Computed values

* hexagonal Rb2GeF6 (No. 186): LC-ωPBE theoretical width of the largest electronic gap close to EF 14.54 eV, theoretical gap between the highest occupied and lowest unoccupied levels 14.54 eV
* Ga2STe2 (No. 44), S_Te^0, 35-atom supercell: HSE theoretical width of the largest electronic gap close to EF 2.361 eV, theoretical gap between the highest occupied and lowest unoccupied levels 2.361 eV
* K2NaIrH6 (No. 225), Ti_Ir, substituted fraction x = 1/4: AK13 (remark: doubtful) theoretical width of the largest electronic gap close to EF 1.965 eV
* Cd3PCl3 (No. 6): r²SCAN+D3(BJ)-ATM theoretical width of the largest electronic gap close to EF 1.663 eV, theoretical gap between the highest occupied and lowest unoccupied levels 1.663 eV; vs experiment: Cd3PCl3 (phase not stated): optical gap 2.7 eV (UV-visible absorption)
* PtN2 (Pa-3), Mo substituting for Pt, 1 in 16: SOGGA11-X (remark: doubtful: the moment doesn't fit the electron count, so bands are partly filled on this k-mesh) theoretical width of the largest electronic gap close to EF 2.196 eV, theoretical gap between the highest occupied and lowest unoccupied levels 0.000 eV, total magnetic moment per cell 2.75 μB, largest atomic spin magnetic moment 2.399 μB
* LiNbO3-type ZnSnO3, Nb_Sn, x_Nb = 25%: HSE06+SOC (remark: doubtful: the moment doesn't fit the electron count, so bands are partly filled on this k-mesh) theoretical width of the largest electronic gap close to EF 3.538 eV, theoretical gap between the highest occupied and lowest unoccupied levels 0.000 eV, total magnetic moment per cell 0.749 μB, largest atomic spin magnetic moment 0.573 μB, maximum on-site orbital magnetic moment (absolute value) 0.448 μB; vs experiment: undoped ZnSnO3 (R3c): band gap 3.4 eV
* SnSiGe2 (No. 21), Pb_Si (site 2 of 2), x_Pb = 8.33%: HSE theoretical width of the largest electronic gap close to EF 0.765 eV, theoretical gap between the highest occupied and lowest unoccupied levels 0.765 eV
* RbPO2H2 (No. 62), Se_O, substituted fraction x = 1/16: AM05 theoretical width of the largest electronic gap close to EF 4.285 eV, theoretical gap between the highest occupied and lowest unoccupied levels 4.285 eV
* AgAlTe2 (No. 122): HSE theoretical width of the largest electronic gap close to EF 2.087 eV, theoretical gap between the highest occupied and lowest unoccupied levels 2.087 eV; vs experiment: band gap 2.2 eV (chalcopyrite)
* Nb4Co5Sb5 (No. 82), Ti_Nb, substituted fraction x = 1/8: r²SCAN theoretical width of the largest electronic gap close to EF 1.068 eV, theoretical gap between the highest occupied and lowest unoccupied levels 0.000 eV
* BaB6 (Pm-3m): HSE theoretical width of the largest electronic gap close to EF 0.422 eV, theoretical gap between the highest occupied and lowest unoccupied levels 0.422 eV
* Li2CaMgCl6 (No. 146): HSE theoretical width of the largest electronic gap close to EF 7.081 eV, theoretical gap between the highest occupied and lowest unoccupied levels 7.081 eV
* fergusonite GdNbO4, Cd_Nb, substituted fraction x = 1/4: HSE theoretical width of the largest electronic gap close to EF 2.841 eV, theoretical gap between the highest occupied and lowest unoccupied levels 0.000 eV, total magnetic moment per cell 25 μB, largest atomic spin magnetic moment 6.851 μB; vs experiment: GdNbO4 (C2/c): optical gap 4.93 eV (from a fit that allows for excitons, at an unstated temperature, by diffuse reflectance, on a powder)
* La2YScO6 (No. 146), Ba_La (site 2 of 2), substituted fraction x = 1/6: HSE12 theoretical width of the largest electronic gap close to EF 5.145 eV, theoretical gap between the highest occupied and lowest unoccupied levels 0.293 eV, total magnetic moment per cell 1 μB, largest atomic spin magnetic moment 0.264 μB
* zinc-blende ZnS (No. 216): HSE theoretical width of the largest electronic gap close to EF 3.450 eV, theoretical gap between the highest occupied and lowest unoccupied levels 3.450 eV; vs experiment: band gap 3.8 eV (zincblende, direct)
* In5GaP2Sb4 (No. 25): HSE12 theoretical width of the largest electronic gap close to EF 0.566 eV, theoretical gap between the highest occupied and lowest unoccupied levels 0.566 eV
* V2O5 (No. 2), Re_V (5-fold site), substituted fraction x = 1/8: HSE (remark: doubtful) theoretical width of the largest electronic gap close to EF 1.145 eV; vs experiment: undoped V2O5 (Pmmn): band gap 2.1 eV
* Rb2O (R-3m): HSE theoretical width of the largest electronic gap close to EF 1.232 eV, theoretical gap between the highest occupied and lowest unoccupied levels 1.232 eV
* Cu2FeSiSe4 (Fmm2): r²SCAN theoretical width of the largest electronic gap close to EF 0.685 eV, theoretical gap between the highest occupied and lowest unoccupied levels 0.685 eV
* geikielite (MgTiO3) (R-3), Cd substituting for Ti, 12.5% Cd: PBEsol0 theoretical width of the largest electronic gap close to EF 3.431 eV, theoretical gap between the highest occupied and lowest unoccupied levels 2.463 eV, total magnetic moment per cell 2 μB, largest atomic spin magnetic moment 0.432 μB; vs experiment: undoped MgTiO3 (geikielite, R-3): band gap 3.7 eV
* SrGeN2 (No. 14): GGA-PBEsol theoretical width of the largest electronic gap close to EF 2.649 eV, theoretical gap between the highest occupied and lowest unoccupied levels 2.649 eV
* Fr2PoCl4Br2 (No. 139), V_Br^0, 36-atom supercell: HSE (remark: doubtful) theoretical width of the largest electronic gap close to EF 1.588 eV
* RbK2SbBr6 (R3), Se substituting for Br (site 2 of 2), 1 in 18: HSE theoretical width of the largest electronic gap close to EF 2.606 eV, theoretical gap between the highest occupied and lowest unoccupied levels 0.896 eV, total magnetic moment per cell 1 μB, largest atomic spin magnetic moment 0.177 μB
* LiCO2 (No. 14), Si_C, x_Si = 6.25%: GGA-PBEsol theoretical width of the largest electronic gap close to EF 3.607 eV, theoretical gap between the highest occupied and lowest unoccupied levels 3.607 eV